Calculated properties

When Mn2FeCo [Pmm2] is calculated with PBEsol (remark: doubtful), the formation energy from the elements is -0.05 eV/atom.
When Al2GaP2As [P3m1, No. 156] is calculated with PBEsol, the volume per atom is 21.1 Å³ per atom.
We ran GW (G0W0 from PBEsol) on ordered Hf0.5Zr0.5SiN2O [P1, No. 1] (constrained to the HfGeSi2N4O2 lattice) and found that its calculated E_g^dir is 4.797 eV.
We ran MACE-MPA-0 (machine-learned potential) on Ni2PdPtGe4 [Pm, No. 6] (+2.4% biaxial strain parallel to (001)) and found that its volume per atom is 15.5 Å³ per atom.
We ran PBE on Hg2Co9Ho [P4/mbm, No. 127] (remark: 4f levels left out) and found that its calculated E_CBM − E_VBM over the mesh k-points only (may exceed the true E_g, taken as 0 if below 0.1 eV) is 0.00 eV.
We ran r2SCAN on tin nitride [I-43d, No. 220] and found that its calculated band gap E_g is 0.47 eV. In the lab, Sn3N4 (γ, spinel, Fd-3m) shows a band gap of 1.6 eV (direct, approximate).
We ran SevenNet-0 (machine-learned potential) on InAg3O2 [R-3m] and found that its B_0 is 55 GPa.
When ordered W0.5Mo0.5SeTe [P3m1, No. 156] is calculated with GLLB-SC, the m_e* is 0.46 mₑ.
When GaInS3 [R3c, No. 161] is calculated with PBE, the lattice parameter a is 6.445 Å, the c lattice constant is 17.33 Å, the crystal density is 4.487 g cm⁻³, the nearest-neighbor distance averaged over all atoms is 2.436 Å, the min. Ga–1NN distance is 2.399 Å and the first-shell Ga bond distance (max.) is 2.669 Å.
When NiScAs [F-43m, No. 216] is calculated with r2SCAN (remark: without LO-TO splitting), the highest Γ-point phonon frequency is 267 cm-1.
We ran LDA on NiIrPd2Ge2 [P-6m2, No. 187] and found that its density of states N(E) averaged over approximately E_F ± 0.2 eV is 0.491 states/eV per atom.
We ran PBE on PtSi4 [P4/nbm] and found that its lattice parameter a is 5.749 Å, its c lattice constant is 4.618 Å, its crystal density is 6.690 g cm⁻³, its nearest-neighbor distance averaged over all atoms is 2.507 Å, its min. Si–1NN distance is 2.507 Å and its first-shell Si bond distance (max.) is 3.118 Å.
When A15 V3Ge is calculated with LDA, the volume per atom is 12.7 Å³ per atom. Experimentally, it has a volume of 13.61 Å³/atom (diffraction).
When VRh2Sn [I4/mmm] is calculated with SCAN, the volume per atom is 14.9 Å³ per atom. When VRh2Sn (I4/mmm) is measured, the volume is 15.04 Å³/atom (diffraction).
We ran WC on cubic potassium tin iodide and found that its volume per atom is 47.2 Å³ per atom.
When ordered Mg0.5Cd0.5SnO3 [R3, No. 146] ((0001) in-plane biaxial strain of +2%, no out-of-plane cell relaxation) is calculated with MACE-MPA-0 (machine-learned potential), the strain energy per atom is 11.14 meV atom⁻¹ and the direction-averaged in-plane stress σ_ip (positive for tension) is 6.896 GPa.